First-principles data

CdMg3N2I2 (Cmm2, no. 35); DFT-PBEsol (remark: without LO-TO splitting); highest zone-center phonon frequency 571 cm-1
NaBiTi2O6 (P4/mmm); DFT-PBEsol (remark: without LO-TO splitting); highest zone-center phonon frequency 768 cm-1
ordered InP0.5As0.5 (P3m1, no. 156), -1.5% uniaxial deformation along [0001], cell otherwise fixed; PET-OMat-S (machine-learned potential) (remark: without LO-TO splitting); highest zone-center phonon frequency 294 cm-1
Cu3Ni3In2Sb2 (Pmm2); PET-OMat-S (machine-learned potential) (remark: without LO-TO splitting); highest zone-center phonon frequency 252 cm-1
Rh4ScY3 (Im-3m, no. 229); PET-OMat-S (machine-learned potential) (remark: without LO-TO splitting); highest zone-center phonon frequency 198 cm-1
LiC (Immm, no. 71), +3% (001) biaxial strain; DFT-PBEsol (remark: without LO-TO splitting); highest zone-center phonon frequency 1867 cm-1; vs experiment: unstrained LiC (Immm): highest zone-centre phonon = 1872 cm⁻¹ (powder, Raman at room temperature)
layered perovskite strontium orthotitanate; DFT-PBEsol (remark: without LO-TO splitting); highest zone-center phonon frequency 557 cm-1; vs experiment: highest zone-centre phonon = 578 cm⁻¹ (powder, Raman)
PbCoNa2O4 (C2/m, no. 12); PET-OMat-S (machine-learned potential) (remark: without LO-TO splitting); highest zone-center phonon frequency 490 cm-1
Sn2LaRbO6 (P4/mmm, no. 123); SevenNet-l3i5 (machine-learned potential) (remark: without LO-TO splitting); highest zone-center phonon frequency 655 cm-1
AgHf2 (I4/mmm, no. 139); DFT-PBEsol (remark: without LO-TO splitting); highest zone-center phonon frequency 160 cm-1
Mg3Zn2O5 (R-3m); SevenNet-l3i5+D3(BJ) (machine-learned potential) (remark: without LO-TO splitting); highest zone-center phonon frequency 625 cm-1
4H-SiC (P63mc), +2% uniaxial strain along [11-20]; GFN1-xTB (tight binding) (remark: without LO-TO splitting); highest zone-center phonon frequency 754 cm-1; vs experiment: unstrained SiC (3C (zinc blende), F-43m): highest zone-centre phonon = 797.5 cm⁻¹ (292 K, FTIR reflectance)